| Formula | Symmetry | Case | experiment | Functional | Remark | Highest zone-center phonon frequency [cm⁻¹] |
|---|---|---|---|---|---|---|
| CdS | P4_2/mnm, No. 136 | ε_[110] = -2.4%, uniaxial | CdS (F-43m): highest zone-centre phonon 246 cm⁻¹ (film, 4.1 nm, 100 K, in situ resonant Raman) | r²SCAN+D4 | without LO-TO splitting | 319 |
| CuAuTiMg | F-43m, No. 216 | - | - | rVV10 | without LO-TO splitting | 265 |
| SnCaF6 | P312, No. 149 | at p = 4 GPa | - | LDA | without LO-TO splitting | 614 |
| SnTiZrS6 | P3m1, No. 156 | ε_[11-20] = +1%, uniaxial | - | r²SCAN+D3(BJ) | without LO-TO splitting | 372 |
| CsClF6 | R-3m, No. 166 | - | - | LDA | without LO-TO splitting | 614 |
| ordered BaS0.5Se0.5 | P4/mmm, No. 123 | in the Sr2SSe lattice | - | PBEsol | without LO-TO splitting | 198 |
| ordered Mg0.8Hg0.2O | C2/m, No. 12 | - | - | PET-MAD-S 1.6 (machine-learned potential) | without LO-TO splitting | 565 |
| HfK2TeO6 | Fm-3m, No. 225 | - | - | SevenNet-l3i5 (machine-learned potential) | without LO-TO splitting | 809 |
| AlGaZnTa | I-4m2, No. 119 | - | - | HSE06 | without LO-TO splitting | 369 |
| zinc-blende MgTe | - | ε_[110] = +1%, uniaxial | unstrained MgTe (phase not stated): zone-centre TO phonon 235 cm⁻¹ (300 K, Raman spectroscopy) | PBEsol | without LO-TO splitting | 238 |
| SnPb2SSe2 | P-3m1, No. 164 | +2% (10-10) biaxial strain, out-of-plane dimension fixed | - | r²SCAN | without LO-TO splitting | 195 |
| CoGaGe | F-43m | - | - | SevenNet-l3i5 (machine-learned potential) | without LO-TO splitting | 227 |
| V5NbHf2S12 | P1, No. 1 | biaxial ε∥ = +2.4%, (001) plane | - | r²SCAN | without LO-TO splitting | 423 |
| delafossite CuLaO2 | R-3m, No. 166 | ε_[11-20] = +1%, uniaxial | unstrained CuLaO2 (3-layer polytype, R-3m): highest zone-centre phonon 652 cm⁻¹ (powder, Raman) | LDA | without LO-TO splitting | 675 |
| CuAsS | P-3m1 | -2.4% biaxial strain in the (10-10) plane | - | HISS | without LO-TO splitting | 509 |
| ordered In0.25Al0.75P | P3m1, No. 156 | shear strain of +4.5% between the [0001] and [1-100] directions | - | PBEsol | without LO-TO splitting | 450 |
| Y3MgN | Pm-3m, No. 221 | biaxial ε∥ = +3%, (001) plane | - | PBEsol | without LO-TO splitting | 394 |
| NbGe2 | I4/mmm, No. 139 | - | - | HISS | without LO-TO splitting | 228 |
| HfS3 | P2_1/m, No. 11 | ε_[100] = +1%, uniaxial | unstrained HfS3 (P21/m): highest zone-centre phonon 525 cm⁻¹ (Bu diatomic S-S stretch, infrared transmission) | PET-OMat-S+D3(BJ) (machine-learned potential) | without LO-TO splitting | 517 |
| Rh2BaGeAs | I4mm, No. 107 | +3% (001) biaxial strain, out-of-plane dimension fixed | - | PBEsol | without LO-TO splitting | 237 |
| RhMo2Nb2Ta | I4mm, No. 107 | at p = 16 GPa | - | PBEsol | without LO-TO splitting | 280 |
| AgCu6Ge | P-6m2 | - | - | MACE-MPA-0 (machine-learned potential) | without LO-TO splitting | 215 |
| GaIn3N2SbP | Cm, No. 8 | - | - | PET-OMAD-S (machine-learned potential) | without LO-TO splitting | 526 |
| HRhS2 | Pmn2_1, No. 31 | biaxial ε∥ = +2%, (010) plane | - | r²SCAN+D3(BJ) | without LO-TO splitting | 2611 |